- monoclinic hafnia (P2₁/c, No. 14): DFT-PBEsol relative energy (fluorite-type polymorph taken as zero) -73.40 meV atom⁻¹
- NbWMo₂ (Fm3̄m, No. 225): rSCAN mean density of states in a window of roughly ±0.2 eV centred on EF 0.453 states/eV per atom, mean magnitude of the group velocity on the Fermi surface 7.198 10⁵ m/s
- VSnTe₄ (P2/m, No. 10), same cell size and shape as VPtTe₄: DFT-PBE computed bandgap energy 0.00 eV
- InGaSe2, sheet, +1.5% biaxial strain in its plane: DFT-PBE strain energy 3.367 meV atom⁻¹, mean in-plane 2D stress (positive = tensile) 1.021 N/m
- Mg₂Ni₃P (R3̄m, No. 166), ε_[0001] = +1%, uniaxial: PW91 computed bandgap energy 0.00 eV
- Ti₂CoCu (P4/mmm, No. 123): DFT-r2SCAN (remark: doubtful: it includes the strain energy of another functional's geometry) formation energy per atom -0.22 eV per atom
- TaGeSi (I4mm, No. 107): DFT-PBEsol mean density of states in a window of roughly ±0.2 eV centred on EF 0.275 states/eV per atom, mean magnitude of the group velocity on the Fermi surface 7.651 10⁵ m/s
- MoSeTe, sheet, +1.5% biaxial strain in its plane: DFT-PBE (remark: doubtful) conduction band minimum below the vacuum level 4.42 eV
- Li₃Ag₂ (P4/mmm, No. 123): PET-OMat-S (machine-learned potential) mean atomic volume 16.6 Å3/atom
- Ag₃CuNi₂Sn₂ (P4̄m2, No. 115), ε_[100] = +1.6%, uniaxial: DFT-PBE lattice constant c 6.768 angstrom, density ρ 9.437 g/cm^3, nearest-neighbor distance averaged over all atoms 2.739 angstrom, d_min(Sn–first shell) 2.710 angstrom, maximum distance from Sn to its first-shell neighbors 3.219 angstrom, average lateral strain -0.657 %
- ordered HgSe₀.₂Te₀.₈ (Cm, No. 8), (001) in-plane biaxial strain of +0.5%: RPBE mean atomic volume 37.1 Å3/atom
- RuCo₃Ge₂Si₂ (Cm, No. 8), (001) in-plane biaxial strain of -1%: DFT-PBE mean atomic volume 13.2 Å3/atom
- Eu2Sc2Pt7Si2 (Pbam): PBE+U mean atomic volume 18.2 Å3/atom
- Mg2Cd6S3Se5 (Cm), +2% biaxial strain in the (001) plane: DFT-r2SCAN computed bandgap energy 1.32 eV
- defect stannite ZnIn2Se4 (I-42m): HSE06@PBE computed bandgap energy 1.58 eV [experiment: ZnIn2Se4 (I-42m): band gap 1.82 eV (film, 293 K, optical absorption)]
- FeCo₉ (Amm2, No. 38): DFT-r2SCAN mean density of states in a window of roughly ±0.2 eV centred on EF 0.901 states/eV per atom, spin polarisation near the Fermi level -68.47 %, maximum atom-resolved spin moment 2.850 Bohr magnetons
- orthorhombic Ca₃Mn₂O₇ (Cmc2₁, No. 36), ε_[001] = +3%, uniaxial: PET-OMat-S (machine-learned potential) strain energy 4.571 meV atom⁻¹, σ_uniaxial (tensile > 0) 4.143 GPa
- GdPt₂GeSi (P4/nmm, No. 129): PBE+U formation energy per atom -0.98 eV per atom
- RhCo₂CuAl₂ (P4̄m2, No. 115): DFT-PBEsol mean density of states in a window of roughly ±0.4 eV centred on EF 1.022 states/eV per atom, spin polarisation near the Fermi level -58.59 %, maximum atom-resolved spin moment 1.645 Bohr magnetons
- NaCuGaS₃ (Imm2, No. 44): MACE-MPA-0 (machine-learned potential) formation energy per atom -0.34 eV per atom
- TiSnSe₄ (Imma, No. 74): DFT-PBE mean density of states in a window of roughly ±0.4 eV centred on EF 0.392 states/eV per atom
- ordered Sn₀.₅Ge₀.₅Sb₂Te₄, free-standing 2D crystal: DFT-PBEsol lattice parameter a 4.243 angstrom, unit-cell parameter b 7.375 angstrom, nearest-neighbor distance averaged over all atoms 2.978 angstrom, z_max − z_min of the atomic positions 10.89 angstrom, d_min(Ge–first shell) 2.976 angstrom, maximum distance from Ge to its first-shell neighbors 2.987 angstrom
- gallium nitride, free-standing 2D crystal: revPBE+D3 conduction band minimum below the vacuum level 2.71 eV
- LaH₂F (P6/mmm, No. 191): DFT-PBEsol elastic stiffness constant C33 241.2 GPa, elastic stiffness constant C44 3.87 GPa